Computed values

rhombohedral BN by rVV10 → average volume per atom 9.0 Å3/atom [measured: BN (F-43m): volume = 5.91 Å³/atom (diffraction)]
CsSrBr3 in Pnma, -2.25% uniaxial strain along [010] by PBEsol → a 8.418 angstrom, lattice constant b 11.39 angstrom, length of lattice vector c 8.185 angstrom, ρ 3.895 g/cm³, mean nearest-neighbour distance 3.099 angstrom, distance from bromine to the closest atom in its first coordination shell 2.958 angstrom
As₅Fe₃Ni₆Sr in P6₃/mmc by PBE → largest local magnetic moment (spin contribution) 0.330 Bohr magnetons
Sn4C9Si3 in P3m1, at 2 GPa by rVV10 → relative volume variation -2.637 %
Ge₂HfSi₂Ti₃ in Pmm2 by PET-OMAD-S (machine-learned potential) → lowest zone-centre optic mode frequency (negative when imaginary) 56.05 cm-1
GeMg₄O₈Si in I4̄ by MACE-MPA-0 (machine-learned potential) → E_f -2.68 eV atom⁻¹
GePb₂S₃ in P3̄m1 by TASK (remark: doubtful) → average electron effective mass 0.18 mₑ
ZrTiCr2Fe2 in Amm2 by PBE → near-Fermi-level density of states (DOS, window half-width ≈ 0.4 eV) 1.086 states/eV per atom, electron spin polarization in an energy window around EF -0.36 %, largest local magnetic moment (spin contribution) 1.339 Bohr magnetons
GaAlP2 in P-4m2, -1.6% biaxial strain in the (100) plane by PBEsol → average volume per atom 19.8 Å3/atom
In4AlSb5 in R3m by LDA → average volume per atom 32.9 Å3/atom
Ge₂O₈SiSn in C2, -3% (100) biaxial strain by HSE06@PBE → theoretical band gap 4.72 eV
Ba₂O₆PbZr in P4/mmm by LDA → static relative permittivity 41.5
anti-litharge CuI by r2SCAN+rVV10 → average volume per atom 26.2 Å3/atom [measured: CuI (F-43m): volume = 27.74 Å³/atom (diffraction)]
ordered GaP₀.₂₅As₀.₇₅ in P4̄m2 by PBE+D3(BJ) → average volume per atom 22.4 Å3/atom
diamond-cubic Ge in Fd-3m by PBEsol → average volume per atom 23.0 Å3/atom [measured: volume = 22.64 Å³/atom (298 K, diffraction)]
Co₃NV in Pm3̄m by LAK → near-Fermi-level density of states (DOS, window half-width ≈ 0.2 eV) 0.492 states/eV per atom, electron spin polarization in an energy window around EF 41.40 %, largest local magnetic moment (spin contribution) 1.710 Bohr magnetons